In5PAs2Sb2 in C2/m, +6.75% shear strain between [001] and [010]
functional: PBEsol
calculated band gap: 0.0 eV

In₂Ga₂PSb₃ in Cm, monoclinic
functional: B1WC
calculated band gap: 0.6 eV

BaMgOS in P63mc
functional: DD-RSH-CAM
calculated band gap: 5.8 eV

Zr4NiCu in P4/mmm
functional: M06-SX
calculated band gap: 0.0 eV

Sc3SeP2 in Immm
functional: HSE06
calculated band gap: 0.0 eV

YFI₂ in P6₃/mmc, hexagonal
functional: HSE06+D3
calculated band gap: 3.6 eV

Ba2GeS4 in Ama2
functional: HSE06
calculated band gap: 3.7 eV

beryllium cadmium selenide BeCdSe₂ in Pmn2₁, orthorhombic
functional: evGW0@r2SCAN
calculated band gap: 2.8 eV

TaNb₃N₄O₄ in Cm, monoclinic
functional: HSE06
calculated band gap: 2.8 eV

ordered LiCl₀.₅Br₀.₅ in P4̄m2, tetragonal
functional: HSE06
calculated band gap: 6.4 eV

radium palladium iodide RaPdI₆ in R3̄m, rhombohedral
functional: HLE17
calculated band gap: 0.0 eV

In₂Ga₂Se₃Te in R3m, rhombohedral
functional: SCAN+rVV10
calculated band gap: 0.8 eV

niobium arsenide in I4₁md, tetragonal, under biaxial strain of +1% in the (110) plane
functional: HSE06
calculated band gap: 0.0 eV
measured: unstrained NbAs (I41md): band gap = 0 eV (metallic, no gap)

cobalt tin oxide CoSnO₂ in P6₃/mmc, hexagonal, in the unit cell of CrSnO₂
functional: LDA
calculated band gap: 0.0 eV

Sr-Ca-Rh-Ga compound SrCaRhGa in R3m, rhombohedral
functional: MS-B86bl
calculated band gap: 0.0 eV

rhombohedral antimony(III) telluride, -1.6% strain applied along the [11̄00] axis
functional: r2SCAN+rVV10
calculated band gap: 0.3 eV
measured: unstrained Sb2Te3 (tetradymite, R-3m): band gap = 0.3 eV (298 K)

cadmium mercury zinc selenide Cd₂HgZn₂Se₅ in R3m, rhombohedral, in the unit cell of Cd₂HgZn₂S₅
functional: HSE06
calculated band gap: 1.3 eV

aluminum zinc phosphide Al₃ZnP₂ in C2/m, monoclinic
functional: PBEsol
calculated band gap: 0.0 eV

Na₂TlPSe₄ in I4̄2m, tetragonal, at 2 gigapascals
functional: r2SCAN+SOC
calculated band gap: 2.1 eV

Al₄Se₃SCl₄ in P1, triclinic
functional: rVV10
calculated band gap: 3.2 eV

yttrium copper tin sulfide Y₃CuSnS₇ in P6₃, hexagonal
functional: TASK
calculated band gap: 2.1 eV

CdGa₄P₄Se in R3m, rhombohedral, +5.4% [11̄00]/[112̄0] shear strain
functional: TASK
calculated band gap: 1.9 eV

CdZn₃S₂Se₂ in Cmm2, orthorhombic
functional: B3PW91
calculated band gap: 2.6 eV

AuLiCuPSe₄ in I4̄, tetragonal, +1.5% strain applied along the [001] axis
functional: SCAN0
calculated band gap: 2.4 eV